Calculated properties

rhombohedral MoTiC$_2$ [R$\bar{3}$m, #166] / r²SCAN / shear modulus 219 GPa / Young's modulus 531 GPa
YAl3N4 [P-43m], (331) surface / r²SCAN (remark: may be polar) / surface energy 1.9 J/m2
trigonal ZnBaO$_2$ [P3$_1$21, #152], (01$\bar{1}$2) surface plane / r²SCAN / surface energy 0.8 J/m2
ilmenite-type VCuO$_3$ [R$\bar{3}$, #148] / HSE06 / computed least direct gap 1.48 eV
rhombohedral BaZnC$_2$O$_6$ [R3, #146], (11$\bar{2}$6) surface plane / r2SCAN+rVV10 / surface energy 0.7 J/m2
orthorhombic MnZrSi$_2$ [Immm, #71], (1 0 0) surface plane / r²SCAN / surface energy 1.8 J/m2
tetragonal TcMg$_2$ [P4/nmm, #129] / r²SCAN / volume 18 Å³/atom
monoclinic SrH$_4$P$_2$O$_4$ [C2/c, #15] / r²SCAN / energy of formation -1.6 eV/atom
tetragonal CaSO$_4$ [I4$_1$/a, #88] / r²SCAN / energy of formation -2.3 eV/atom; vs measured: CaSO4 (anhydrite, Cmcm): formation enthalpy = -342.4 kcal/mol (298 K)
trigonal CdLiNaO$_2$ [P3m1, #156] / HSE06 / computed least direct gap 2.44 eV
triclinic SrCuZnP$_2$O$_8$ [P$\bar{1}$, #2] / r2SCAN+U+rVV10 / computed least direct gap 2.57 eV
trigonal Zn$_2$GdBaGe$_2$ [P$\bar{3}$m1, #164], (01$\bar{1}$3) surface plane / r²SCAN / work function 2.7 eV
Fe6CoGe [R-3m] / r2SCAN+DMFT at 600 K with a fixed double counting / magnetic ions' share of the states at the poorer edge of the gap by DMFT, taken as 0 if there is no gap or a wide band sets it 0.00 % / mean lasting moment of the Fe atoms by DMFT 1.73 μB
orthorhombic Si$_2$BP [Pmm2, #25] / HSE06 / computed band gap 0.3 eV
orthorhombic NaGe$_3$P$_3$ [Pmc2$_1$, #26] / HSE06 / computed band gap 1.8 eV; vs measured: optical gap = 2.06 eV (at an unstated temperature, by diffuse reflectance)
cubic ZnHg$_3$S$_4$ [P$\bar{4}$3m, #215] / HSE06 / computed least direct gap 1.04 eV
cubic CoFe$_2$Ge [F$\bar{4}$3m, #216] / r²SCAN / energy of formation -0.1 eV/atom
MgTa3Ru4 [Pmmm] / r²SCAN (remark: the magnetic order is undecided) / largest atomic moment 0.10 μB / magnetisation 0.01 T / size of the spin polarisation at Fermi level 11 % / lead of parallel spins over the best other order 1 meV per magnetic atom
B2 ZnTi, (2 1 1) surface plane / r²SCAN / surface energy 2.1 J/m2
orthorhombic Cd$_4$SeS$_3$ [Pmn2$_1$, #31], (2 3 0) surface plane / r2SCAN+rVV10 / surface energy 0.5 J/m2
Tm2Ni2Cd3 [Cmmm] / r²SCAN / shear modulus 26 GPa / Young's modulus 70 GPa
orthorhombic PbCu$_2$Th$_2$ [Cmmm, #65] / r²SCAN / energy of formation -0.3 eV/atom
Ba3SiI2 [Fddd], (101) surface / r2SCAN+rVV10 / surface energy 0.4 J/m2
realgar (As$_4$S$_4$), (1 0 0) surface plane / r2SCAN+rVV10 / surface energy 0.2 J/m2